First-principles data

- Ti2N2O (I4/mmm): SevenNet-0+D3(BJ) (machine-learned potential) volume 14.1 Å³ per atom
- Mg3Zn2STe4 (Cm, no. 8): vdW-DF3-opt1 electron effective mass 0.15 electron masses
- Y3Zr3SbAs5 (Cm): PET-MAD-S 1.6 (machine-learned potential) formation energy -1.46 eV per atom
- Sc2O3 (C2/m, no. 12), fixed Ga2O3 cell: PBEsol (remark: doubtful: a control may not isolate what it is meant to, or may not be quite as described; without LO-TO splitting) highest zone-center phonon 766 cm⁻¹; vs experimental value: unstrained Sc2O3 (Ia-3): highest zone-centre phonon 669 cm⁻¹ (powder, Raman)
- LaIr3Cu2 (P6/mmm, no. 191): PBEsol elastic constant C33 334.3 GPa, elastic constant C44 87.60 GPa, Drude plasma energy (mean over directions) 3.539 eV, Drude plasma energy (in the basal plane) 3.505 eV, Drude plasma energy (along c) 3.607 eV, resistivity times mean free path, ρλ (mean over directions) 14.31 10⁻¹⁶ Ω m²
- Cs4BeAs2 (R-3m, no. 166): PBEsol (remark: without LO-TO splitting) highest zone-center phonon 768 cm⁻¹
- CaMgGe (F-43m, no. 216): PET-OMat-S (machine-learned potential) shear modulus (Hill average) 24.88 GPa, Young's modulus (Hill average) 60.65 GPa, elastic constant C11 83.42 GPa, elastic constant C12 12.28 GPa, elastic constant C44 19.51 GPa, Poisson's ratio (Hill average) 0.219
- CdSbI (P21/m, no. 11): r2SCAN+D3(BJ) hole mass (harmonic mean over directions) 0.217 m_e